Computed values

[rev-vdW-DF2] CuNCO (P2₁/m), ε_biax = +0.75% in the (001) plane (remark: doubtful: it relaxed to a cell whose proportions differ from the given one's by over 8%): mean electron mass = 1.92 electron masses
[DFT-HSE06] Sr₂SnH₈ (C2/m), ε_biax = -1% in the (001) plane: longest distance from H to its first shell of neighbours = 2.423 Å, strain normal to the (001) plane = 0.510 %
[PET-MAD-S 1.6 (machine-learned potential)] B₅N₄Sb (Imm2): energy of formation = -0.34 eV per atom
[DFT-PBEsol] K₂ZrTiO₆ (Cm), -0.8% uniaxial strain parallel to [100] (remark: doubtful): hole mass (harmonic mean over directions) = 4.167 m_e
[PET-OMat-S (machine-learned potential)] Ba₂LiAg₃Al₄ (P4̄m2): energy of formation = -0.16 eV per atom
[DFT-r2SCAN] Cs2Cu2HfSe4 (C222): density = 5.692 g/cm³, mean distance to the nearest neighbour = 2.775 Å, lattice constant a = 5.954 Å, lattice constant b = 14.60 Å, lattice constant c = 5.957 Å, mean distance from the Cu site to its 4 nearest neighbours = 2.513 Å
[EAM (force field)] Ru (Fm-3m), +0.5% biaxial strain in the (111) plane: volume = 14.4 Å³ per atom [measured: unstrained Ru (P63/mmc): volume 13.57 Å³/atom (diffraction)]
[DFT-r2SCAN] LaScAl₂O₆ (P4/mmm), shear strain of +1.5% between the [100] and [001] directions: hole mass (harmonic mean over directions) = 0.789 m_e, energy relative to the unstrained cell = 1.024 meV/atom, shear stress = 2.164 GPa
[LAK] Hf₂ZrMoO₈ (P4̄2m): volume = 11.1 Å³ per atom
[TASK] CsClF₆ (R3̄m): onset of strong absorption (10 per μm) = 3.990 eV, reflectance at 589 nm = 6.890 %, refractive index at 589 nm = 1.712, extinction coefficient at 589 nm = 0.000, refractive index at 193 nm = 1.068, extinction coefficient at 193 nm = 0.357
[DFT-r2SCAN] Au₃NbS₂Se₂ (Cmm2): hole mass (harmonic mean over directions) = 0.467 m_e, shear modulus (Hill average) = 18.72 GPa, Young's modulus (Hill average) = 48.00 GPa, Poisson's ratio (Hill average) = 0.282, longitudinal speed of sound in a polycrystal = 2.957 km/s
[DFT-r2SCAN] Co₇Ni₅ (Pmm2) (remark: doubtful: it includes the strain energy of another functional's geometry): energy of formation = 0.00 eV per atom
[DFT-r2SCAN] In₆GaN₇ (R3), +1.2% uniaxial strain parallel to [11̄00]: energy relative to the unstrained cell = 1.049 meV/atom, uniaxial stress, positive in tension = 1.956 GPa
[HSEsol] LaCr₂AlO₆ (R3) (remark: not the ground state; doubtful): hole mass (harmonic mean over directions) = 2.792 m_e
[DFT-HSE06] Hf₄FeGa (P4/mcc): density of states within about 0.4 eV of the Fermi level = 0.641 states/eV per atom
[DFT-PBEsol] Sc₃PtNi₂ (P4/mmm): bulk modulus = 129 GPa
[DFT-PBEsol] Ca₄BiSe₂Cl (I4/mmm) (remark: doubtful): mean electronic relative permittivity = 7.118, long-wavelength refractive index (mean over directions) = 2.668
[r²SCAN+D3(BJ)] Ag₂CeN₂ (P3̄m1): volume = 14.9 Å³ per atom
[DFT-r2SCAN] NiPd₇B₄ (Cm), -2.4% uniaxial strain parallel to [001]: calculated band gap = 0.00 eV
[DFT-r2SCAN] ScSeS (P1̄): bulk modulus = 54 GPa
[DFT-r2SCAN] CuAl₄MnSe₈ (R3m): density of states within about 0.4 eV of the Fermi level = 0.146 states/eV per atom, spin polarisation near the Fermi level = 94.59 %, largest spin moment on one atom = 4.066 μB
[rVV10] C₅H₁₀N₁₀O₂ (P1̄), at 0.5 GPa (remark: doubtful: the cell isn't fully relaxed): mean electron mass = 5.82 electron masses
[r²SCAN0] RbNa₅As₂ (P3m1): calculated smallest direct gap = 1.378 eV
[DFT-HSE06] double perovskite Sr2AlTaO6 (Fm-3m): calculated band gap = 5.21 eV